Computed values

With SevenNet-0 (machine-learned potential), we obtain for Zn4InScO7 (P63/mmc) a lowest zone-center optical phonon frequency (negative if imaginary) of 25.82 1/cm. With HSE06, we obtain for Al6P2As3Sb (Cm) a theoretical energy band gap of 1.5 eV. Calculations on BaF2I2Mg (Cm, monoclinic) with r2SCAN yield a mean atomic volume of 28 Å³ per atom. With r²SCAN+rVV10, we obtain for ordered As2Se0.5S0.5 (P3m1, trigonal) (remark: doubtful: it includes the strain energy of another functional's geometry) an enthalpy of formation of 0.0 eV/atom. Calculations on B2CrW (Amm2, orthorhombic) (biaxially strained by +2.4% in the (100) plane, cell otherwise fixed) with PBEsol yield an average DOS within approximately ±0.2 eV of the Fermi level of 0.644 states/eV per atom, a mean Fermi speed of 3.829 10⁵ m/s, a ΔE vs. the undeformed cell of 26.37 meV per atom and a mean in-plane stress σ_∥ (positive = tensile) of 17.02 GPa. Calculations on NbSi4TiW2 (Pmm2, orthorhombic) (+2.4% axial strain in the [100] direction) with revTPSS yield a theoretical energy band gap of 0.0 eV. Calculations on Al3NP2 (P3m1, trigonal) with PET-MAD-S 1.6 (machine-learned potential) yield a Hill-averaged shear modulus G_H of 54.62 GPa, a Hill-averaged Young's modulus of 138.1 GPa, an elastic constant C11 of 157.3 GPa, an elastic constant C12 of 55.38 GPa, an elastic constant C13 of 56.17 GPa and an elastic constant C33 of 241.8 GPa. Calculations on Sc4RuNi6Al6 (Im-3m) with PBE yield an enthalpy of formation of -0.6 eV/atom. Measurements on unstrained ClFPb (P4/nmm) find a volume of 20.32 Å³/atom (diffraction). With PBEsol, we obtain for matlockite ClFPb (biaxial ε_∥ = -2%, (100) plane) a mean atomic volume of 19 Å³ per atom. Calculations on ordered Cd0.5Zn0.5P2 (F222, orthorhombic) with vdW-DF-cx (remark: doubtful) yield a hole effective mass (harmonic mean over directions) of 1.099 m₀. Calculations on a 2D sheet of MoSSe with PBE (remark: without LO-TO splitting) yield a highest-frequency Γ mode without LO–TO splitting of 429 1/cm. Calculations on NbO8Ti2V (Immm, orthorhombic) (biaxial ε_∥ = -1.6%, (010) plane) with PET-OMat-S (machine-learned potential) yield a mean atomic volume of 11 Å³ per atom.